First-principles data

Ag3Li (Pm-3m) was studied in hybrid DFT (HSE06), where its lowest q = 0 optical phonon frequency ν_opt (minus sign if imaginary) equals 102.2 cm-1. Within PBEsol on HSE06 bands+SOC, Al2GaInN4 (I-4) (biaxially strained by -1.5% in the (001) plane) is found to have a 300 K electron mobility averaged over x, y and z of 764.1 cm²/Vs, a 300 K electron mobility averaged within the strain plane of 793.2 cm²/Vs, an electron mobility μe normal to the strain plane at 300 K of 705.8 cm²/Vs, a p-type carrier mobility at 300 K (orientational average) of 29.45 cm²/Vs, an average μh in the strain plane at 300 K of 32.75 cm²/Vs and a hole mobility perpendicular to the strained plane at 300 K of 22.84 cm²/Vs. B2Al2NP3 (C2) was studied in vdW-DF3-opt2 (remark: doubtful: the gap is so narrow that the bands may be inverted), where its directionally averaged hole effective mass (harmonic mean) equals 0.285 m_0. ZnLiCsSe2 (I-4m2) was studied in WC, where its computed minimum direct band gap equals 1.912 eV. B3N2As (I-4m2) (ε_[001] = -3.6%, uniaxial) was studied in GFN1-xTB (tight binding), where its strain energy Es equals 14.42 meV/atom and its stress along the uniaxial loading direction (positive for tension) equals -15.29 GPa. Within PET-OMat-S (machine-learned potential), zinc-blende GaN (F-43m) (+1.5% uniaxial strain along [111]) is found to have a strain energy Es of 2.603 meV/atom and a stress along the uniaxial loading direction (positive for tension) of 4.878 GPa. Within DFT (r2SCAN), Au2GeSSe2 (Cmc2_1) is found to have a computed minimum direct band gap of 1.281 eV. Within r2SCAN+SOC, RuAuZnSn (F-43m) is found to have an atomic volume of 16.3 Å³/atom. GaPt5P (P4/mmm) (ε_[110] = -4.5%, uniaxial) was studied in DFT (r2SCAN), where its computed band gap equals 0.00 eV. Within vdW-DF-C09, Zn3Pd2Mg (P6/mmm) is found to have an average DOS within approximately ±0.2 eV of the Fermi level of 0.310 states/eV per atom. AlGa5P4Sb2 (Pmm2) (biaxially strained by +0.75% in the (001) plane) was studied in r2SCAN+D3(BJ), where its computed band gap equals 0.72 eV. Al3GaN2P2 (P3m1) was studied in DFT (PBEsol), where its lowest q = 0 optical phonon frequency ν_opt (minus sign if imaginary) equals 73.35 cm-1. Within MACE-MPA-0 (machine-learned potential), AlCuTi (Imma) (remark: without LO-TO splitting) is found to have an ω_max(Γ) of 425 cm-1. SnGe4S2Te3 (Cm) was studied in DFT (r2SCAN), where its atomic volume equals 26.3 Å³/atom. Within revTPSS, Ru2Sc3Mg (P4/mmm) (remark: doubtful: it includes the strain energy of another functional's geometry) is found to have an E_form of -0.42 eV per atom. In the lab, unstrained PbO2 (P42/mnm) shows a highest zone-centre phonon of 653 cm⁻¹ (Raman). Within DFT (r2SCAN), PbO2 (C2/m) (uniaxially strained by +3% along [010], zero transverse strain) (remark: without LO-TO splitting) is found to have an ω_max(Γ) of 610 cm-1.